Simulation summary

| Compound | Space group | System | Functional | Remark | Average volume per atom [Å³ per atom] | observed |
|---|---|---|---|---|---|---|
| CoPbNaH6 | F-43m, no. 216 | - | optB88-vdW | - | 10.5 | - |
| VNbO4 | Pmc21, no. 26 | - | MACE-MPA-0 (machine-learned potential) | - | 13.0 | - |
| Zn4Ru2La3 | C2/m, no. 12 | - | GGA-PBEsol | - | 21.1 | - |
| Al3AuRh2Hf3 | P-62m, no. 189 | - | SevenNet-0 (machine-learned potential) | doubtful: it relaxed to a cell whose proportions differ from the given one's by over 8% | 17.3 | - |
| Hg2SiSe4 | I-42m | - | MACE-MPA-0 (machine-learned potential) | - | 29.4 | - |
| V2TaHfO6 | R3, no. 146 | P = 20 GPa | GGA-PBEsol | - | 10.0 | - |
| Zr2TiGe6 | C222 | - | HSEsol | - | 16.8 | - |
| NiSrSeO6 | P312, no. 149 | - | MACE-MPA-0+D3(BJ) (machine-learned potential) | - | 12.5 | - |
| lutetium niobate | I41/amd, no. 141 | - | GGA-PBEsol | - | 13.9 | - |
| C11H7N | P21 | at 1.5 GPa | HSE06+D3 | - | 9.2 | C11H7N (P21) at ambient pressure: volume 10.20 Å³/atom (100 K, diffraction) |
| Ni4Pt4Fe | I4/mmm, no. 139 | uniaxially strained by -1.6% along [100] | GGA-PBEsol | - | 12.6 | - |
| Bi2InAu2 | P21/m, no. 11 | biaxially strained by +0.8% in the (100) plane | SevenNet-0 (machine-learned potential) | doubtful: it relaxed to a cell whose proportions differ from the given one's by over 8% | 27.0 | - |
| GaScN2 | P3m1, no. 156 | P = 3 GPa | PET-OMat-S (machine-learned potential) | - | 13.0 | - |
| K2LiAg3V2O8 | P-4 | +1% biaxial strain in the (001) plane | GGA-PBEsol | - | 14.4 | - |
| In6As5Sb | P3m1, no. 156 | - | DFT-LDA | - | 28.2 | - |
| AlCuZr | Imma, no. 74 | - | GGA-PBEsol | - | 15.9 | - |